Calculated properties

| Crystal | Symmetry | System | Functional | Cell volume per atom [Å³/atom] | measured |
|---|---|---|---|---|---|
| MgBeCl4 | Cmcm | - | r2SCAN+rVV10 | 20.4 | - |
| LiBiSeBr₂ | #63 | - | r2SCAN+D4 | 25.7 | - |
| PtHgCd | #47 | - | DFT-r2SCAN | 22.0 | - |
| YTh | P-6m2 | - | DFT-r2SCAN | 32.6 | - |
| tetragonal copper cadmium germanium selenide | - | - | r2SCAN+rVV10 | 22.8 | - |
| HgScCl₄ | #2 | - | r2SCAN+rVV10 | 25.2 | - |
| CsGe₂SiP₃ | #26 | - | r2SCAN+rVV10 | 27.1 | - |
| Ir2H | P-31m | - | DFT-r2SCAN | 10.4 | - |
| Mg₃Pd₂AuH₃ | #164 | - | DFT-r2SCAN | 12.1 | - |
| PdPt₂ | #194 | - | DFT-r2SCAN | 15.2 | - |
| ScRh₃H₄ | #215 | - | DFT-r2SCAN | 9.3 | - |
| Lu₂ON | #166 | - | DFT-r2SCAN | 12.9 | - |
| Br3Cl | Pmmn | - | r2SCAN+rVV10 | 29.5 | - |
| NaVMoO6 | P3 | no spin | DFT-r2SCAN | 12.8 | - |
| In₂AsP | #156 | - | HSE06+D3 | 26.0 | - |
| BaHfN2 | P4/nmm | - | DFT-r2SCAN | 17.9 | - |
| LiSm | #221 | - | DFT-r2SCAN | 27.4 | - |
| CaZr(BO3)2 | R-3 | - | r2SCAN+rVV10 | 11.2 | - |
| CsAgBrCl | P4/nmm | - | r2SCAN+rVV10 | 33.1 | - |
| TiMoC2 | P63/mmc | - | DFT-r2SCAN | 10.1 | - |
| LiHf₂N₃ | #63 | - | DFT-PBE | 13.5 | - |
| LiIn2SbO6 | R3 | - | DFT-r2SCAN | 11.9 | - |
| Na14F13 | Fm-3m | - | DFT-r2SCAN | 12.8 | - |
| Au₃Tl₃P₂ | #166 | - | r2SCAN+rVV10 | 24.6 | - |
| BaAc₃Au₄ | #6 | - | r2SCAN+rVV10 | 30.4 | - |
| BaGe₂B₂O₈ | #165 | - | DFT-PBEsol | 13.0 | - |
| Rh₃Ge₄ | #88 | - | DFT (LDA) | 15.4 | - |
| Li₆Pt₇Al₁₆ | #166 | - | DFT-r2SCAN | 14.1 | - |
| Ti₂HgC | #194 | - | DFT-r2SCAN | 14.7 | - |
| Rb₃Au₄ | #230 | - | DFT-r2SCAN | 32.9 | - |
| VO₂F (vanadium dioxyfluoride) | #1 | - | DFT-r2SCAN | 12.4 | - |
| ZnCl₂ (zinc chloride) | #152 | - | r2SCAN+rVV10 | 24.1 | ZnCl2 (P21/c): volume 25.10 Å³/atom (diffraction) |